DFT results

formula & symmetry & functional & result & observed \\
\hline
Ga$_{3}$AlLi$_{4}$O$_{8}$ & C2 & DFT (PBE) & density 3.573 g/cm³; mean distance to the nearest neighbour 1.858 Å; lattice constant a 7.563 Å; lattice constant b 7.523 Å; lattice constant c 6.402 Å; β of the conventional cell 90.18 ° & - \\
AlGa$_{2}$InP$_{2}$As$_{2}$ & Pm & DFT (PBE) & density 4.351 g/cm³; mean distance to the nearest neighbour 2.445 Å; lattice constant a 6.636 Å; lattice constant b 4.030 Å; lattice constant c 7.036 Å; β of the conventional cell 90.19 ° & - \\
AlInSbBi & Pmm2 & PBE+D3(BJ) & density 7.300 g/cm³; mean distance to the nearest neighbour 2.934 Å; mean distance from In to its 12 nearest neighbours 3.384 Å; mean distance from Al to its 12 nearest neighbours 3.384 Å & - \\
MoVTiHfO$_{8}$ & P2 & DFT (PBE) & density 5.559 g/cm³; mean distance to the nearest neighbour 1.971 Å; lattice constant a 5.505 Å; lattice constant b 5.511 Å; lattice constant c 5.644 Å; β of the conventional cell 119.0 ° & - \\
monoclinic aluminum indium gallium arsenide Al$_3$InGaAs$_5$ & Pm & DFT (PBEsol) & density 4.459 g/cm³; mean distance to the nearest neighbour 2.466 Å; lattice constant a 7.037 Å; lattice constant b 4.081 Å; lattice constant c 16.76 Å; β of the conventional cell 97.92 ° & - \\
cesium hexafluorotitanate & P$\bar{3}$m1 & DFT (PBEsol) & density 4.354 g/cm³; mean distance to the nearest neighbour 2.155 Å; lattice constant a 6.151 Å; lattice constant c 4.978 Å; mean distance from Cs to its 12 nearest neighbours 3.152 Å & density 4.1 g/cm³, a = 6.213, c = 5.004 Å (295 K, X-ray diffraction) \\
PbSnSi$_{4}$C$_{5}$Ge & Cm & r2SCAN meta-GGA & density 5.710 g/cm³; mean distance to the nearest neighbour 1.995 Å; lattice constant a 17.93 Å; lattice constant b 3.235 Å; lattice constant c 6.033 Å; β of the conventional cell 108.3 ° & - \\
Hf$_{3}$CN$_{2}$ & Immm & DFT (PBEsol) & density 13.70 g/cm³; mean distance to the nearest neighbour 2.256 Å; lattice constant a 3.207 Å; lattice constant b 4.522 Å; lattice constant c 9.622 Å; mean distance from N to its 6 nearest neighbours 2.271 Å & - \\
Zn$_{4}$HgMg$_{3}$S$_{8}$ & R3m & r2SCAN meta-GGA & density 3.834 g/cm³; mean distance to the nearest neighbour 2.367 Å; lattice constant a 7.831 Å; lattice constant c 19.36 Å; mean distance from Hg to its 4 nearest neighbours 2.526 Å; mean distance from Mg to its 4 nearest neighbours 2.422 Å & - \\
Al$_{2}$Ga$_{2}$InPAs$_{4}$ & Cm & DFT (PBE) & density 4.401 g/cm³; mean distance to the nearest neighbour 2.467 Å; lattice constant a 13.56 Å; lattice constant b 4.084 Å; lattice constant c 9.999 Å; β of the conventional cell 119.5 ° & - \\
WMo$_{2}$ZrTe$_{8}$ & Pm & rVV10 & density 7.545 g/cm³; mean distance to the nearest neighbour 2.806 Å; lattice constant a 6.616 Å; lattice constant b 3.588 Å; lattice constant c 13.82 Å; β of the conventional cell 93.64 ° & - \\
Pd$_{2}$ZnCu$_{3}$ & P$\bar{3}$m1 & DFT (PBEsol) & density 10.13 g/cm³; mean distance to the nearest neighbour 2.539 Å; lattice constant a 4.163 Å; lattice constant c 5.120 Å; mean distance from Zn to its 8 nearest neighbours 2.549 Å; mean distance from Pd to its 8 nearest neighbours 2.555 Å & - \\
Pb$_{5}$Sn$_{2}$GeTe$_{2}$Se$_{6}$ & Cm & rVV10 & density 6.995 g/cm³; mean distance to the nearest neighbour 2.846 Å; lattice constant a 9.183 Å; lattice constant b 8.822 Å; lattice constant c 12.99 Å; β of the conventional cell 110.6 ° & - \\
NbTaAl$_{2}$O$_{8}$ & Cm & DFT (PBE) & density 5.229 g/cm³; mean distance to the nearest neighbour 1.877 Å; lattice constant a 12.26 Å; lattice constant b 3.801 Å; lattice constant c 6.523 Å; β of the conventional cell 107.7 ° & - \\
NiKRbF$_{6}$ & F$\bar{4}$3m & DFT (PBEsol) & density 3.520 g/cm³; mean distance to the nearest neighbour 2.042 Å; lattice constant a 8.247 Å; mean distance from K to its 12 nearest neighbours 2.929 Å; mean distance from Rb to its 12 nearest neighbours 2.929 Å & - \\
WHf3O8 & C222 & DFT (PBEsol) & density 8.727 g/cm³; mean distance to the nearest neighbour 2.032 Å; lattice constant a 5.635 Å; lattice constant b 10.16 Å; lattice constant c 5.632 Å; mean distance from Hf to its 6 nearest neighbours 2.072 Å & - \\